First-principles data

crystal, space group, case, functional, remark, result, observed
ZrHf₃O₈, "P1, #1", -, PBEsol, -, formation enthalpy -3.54 eV/atom, -
Al₃Cu₂PtRu₂, "Cmm2, #35", -, PBEsol, without LO-TO splitting, ω_max(Γ) 425 cm^-1, -
PbMg₂GeN₄, "Pmn2₁, #31", -, r2SCAN, -, calculated band gap 1.05 eV, -
K4OBrI, I4mm, -, PBEsol, -, calculated smallest direct gap 1.166 eV, -
V₂CGe, "R3m, #160", -, r2SCAN, -, ρ(300 K) 27.1 μΩ cm, V2CGe (P63/mmc): resistivity 21 μΩ cm (295 K)
TaNb2Rh3, P4/mmm, -, SevenNet-l3i5 (machine-learned potential), -, formation enthalpy -0.41 eV/atom, -
Al₂Sr₃O₆, "I4/mmm, #139", under biaxial strain of +1.6% in the (001) plane, HSE06, -, calculated band gap 3.60 eV, unstrained Al2Sr3O6 (Pa-3): band gap 6.3 eV
Pt₃MgO₈, "R-3m, #166", -, r2SCAN+D3(BJ)-ATM, -, V/N 11.8 Å³/atom, -
Ag₂Ru₄WTa, "C2/m, #12", -, r2SCAN, -, calculated band gap 0.00 eV, -
Pd₂TaP₂, "P-3m1, #164", -, PBEsol, -, elastic stiffness coefficient c33 233.7 GPa; elastic stiffness coefficient c44 57.46 GPa; orientationally averaged unscreened plasma frequency 5.141 eV; ab-plane unscreened plasma frequency 4.947 eV; Drude plasma frequency for light polarized along c 5.508 eV; ρ × λ (directional average) 11.28 10⁻¹⁶ Ω m², -
MgIrCuAl, F-43m, -, rev-vdW-DF2, -, bulk modulus B 143 GPa, -
GaAuSe₂, "I-42m, #121", -, PBEsol, -, calculated band gap 1.26 eV, -
GaAlLi₂S₃Se, "P1, #1", -, r2SCAN+D3(BJ)-ATM, -, V/N 20.4 Å³/atom, -
GaNaO₂, "I-42d, #122", -, LDA, -, calculated smallest direct gap 2.805 eV, -
Ga₂Ni₃Ge, "P-3m1, #164", -, PBEsol, -, softest optical mode frequency at q = 0 (negative if unstable) 66.05 cm^-1, -
Bi₂RbTlS₄, "C2, #5", -, TASK, -, hole effective mass (harmonic mean over directions) 0.700 m0, -
TaSr₂RbO₅, "Immm, #71", -, PBEsol, doubtful, hole effective mass (harmonic mean over directions) 2.565 m0, -
Rh₄Cr, "I4/m, #87", -, WC, -, formation enthalpy -0.06 eV/atom, -
HfGe2, Fddd, -, HSE06, -, softest optical mode frequency at q = 0 (negative if unstable) 93.80 cm^-1, -
FeLaBa₂O₆, "Fm-3m, #225", -, HSE06, not the ground state, unit-cell parameter a 8.372 angstrom; density 6.401 g/cm3; mean NN distance 2.128 angstrom, -
TiMg₆O₈, "Fm-3m, #225", -, rigid-ion Morse (force field), -, bulk modulus B 141 GPa, -
GaIn₄AsSb₄, "R3m, #160", pressurized to 6 GPa, PBEsol, -, V/N 29.0 Å³/atom, -
PdHf, "P4/nmm, #129", -, PBEsol, -, V/N 17.6 Å³/atom, -
BaPtGa, P4/nmm, -, HSE06, -, calculated band gap 0.00 eV, -